Calculated properties

[DFT (r2SCAN)] trigonal Au1 S5 Sb1 Sn2 (#156): density of states N(E) averaged over approximately E_F ± 0.2 eV = 0.479 states/eV per atom
[optB88-vdW] L12 MgAg₃: density of states N(E) averaged over approximately E_F ± 0.2 eV = 0.280 states/eV per atom, ⟨v_F⟩ = 13.29 10⁵ m/s
[DFT (r2SCAN)] Re3Ga (Cmcm), at 6 GPa: density of states N(E) averaged over approximately E_F ± 0.2 eV = 0.537 states/eV per atom
[WC] trigonal C1 Mo3 N3 Ti1 (#156): density of states N(E) averaged over approximately E_F ± 0.2 eV = 0.579 states/eV per atom
[DFT-PBE] hexagonal S4 V1 W1 (#187), -2% (0001) biaxial strain: density of states N(E) averaged over approximately E_F ± 0.2 eV = 0.310 states/eV per atom, spin polarisation near the Fermi level = -25.38 %, max. atomic spin moment m_s = 0.794 μB
[DFT-PBE] zinc-blende tantalum monocarbide: density of states N(E) averaged over approximately E_F ± 0.2 eV = 0.355 states/eV per atom, ⟨v_F⟩ = 7.001 10⁵ m/s
[DFT-PBE] rhombohedral Co1 Cu1 Ni2 (#160), +1.2% uniaxial deformation along [112̄0]: density of states N(E) averaged over approximately E_F ± 0.2 eV = 1.103 states/eV per atom, ⟨v_F⟩ = 2.806 10⁵ m/s, spin polarisation near the Fermi level = -66.86 %, max. atomic spin moment m_s = 1.671 μB, strain energy per atom = 1.184 meV per atom, uniaxial normal stress (compression negative) = 2.670 GPa
[DFT (LDA)] HgMgSeTe (P4/mmm): density of states N(E) averaged over approximately E_F ± 0.2 eV = 0.275 states/eV per atom, ⟨v_F⟩ = 7.750 10⁵ m/s, VRH shear modulus G = 29.85 GPa, E_VRH = 77.59 GPa, elastic stiffness constant C11 = 110.4 GPa, elastic stiffness constant C12 = 53.10 GPa
[DFT (r2SCAN)] orthorhombic Cu3 Se2 (#35), -2.4% (001) biaxial strain: density of states N(E) averaged over approximately E_F ± 0.2 eV = 0.799 states/eV per atom, strain energy per atom = 4.651 meV per atom, mean in-plane stress (negative in compression) = -1.707 GPa
[DFT (LDA)] tetragonal F1 Ni1 P1 Sn1 (#123), at p = 12 GPa: density of states N(E) averaged over approximately E_F ± 0.2 eV = 0.891 states/eV per atom, ⟨v_F⟩ = 2.529 10⁵ m/s, spin polarisation near the Fermi level = -72.92 %, max. atomic spin moment m_s = 0.596 μB
[DFT-PBEsol] rhombohedral Bi1 O3 Ti1 (#160): density of states N(E) averaged over approximately E_F ± 0.2 eV = 0.585 states/eV per atom
[DFT (LDA)] orthorhombic C2 Ge1 Sn2 (#44), at p = 0.5 GPa (remark: doubtful: the average over energy may be far from the value at the Fermi level itself, and can even change the other way): density of states N(E) averaged over approximately E_F ± 0.2 eV = 0.297 states/eV per atom
[DFT (r2SCAN)] orthorhombic Cu3 Ni1 (#65), (100) in-plane biaxial strain of +2.4%, no out-of-plane cell relaxation: density of states N(E) averaged over approximately E_F ± 0.2 eV = 0.481 states/eV per atom, ⟨v_F⟩ = 5.194 10⁵ m/s
[LAK] Ta3NbC4 (P3m1), on the lattice of Ta3NbN4: density of states N(E) averaged over approximately E_F ± 0.2 eV = 0.626 states/eV per atom
[DFT-PBEsol] omega-phase titanium: density of states N(E) averaged over approximately E_F ± 0.2 eV = 0.968 states/eV per atom, ⟨v_F⟩ = 2.355 10⁵ m/s, VRH shear modulus G = 64.36 GPa, E_VRH = 163.7 GPa, energy relative to hcp = -13.30 meV per atom, Poisson's ratio from the Hill-averaged bulk and shear moduli = 0.272; vs experiment: shear modulus = 60 GPa (polycrystal, resonant ultrasound), Young's modulus = 152 GPa (polycrystal, resonant ultrasound); Ti (P63/mmc): Poisson's ratio = 0.34 (>99% purity)
[WC] tetragonal Sn1 Te4 Zn3 (#123) (remark: doubtful): density of states N(E) averaged over approximately E_F ± 0.2 eV = 0.338 states/eV per atom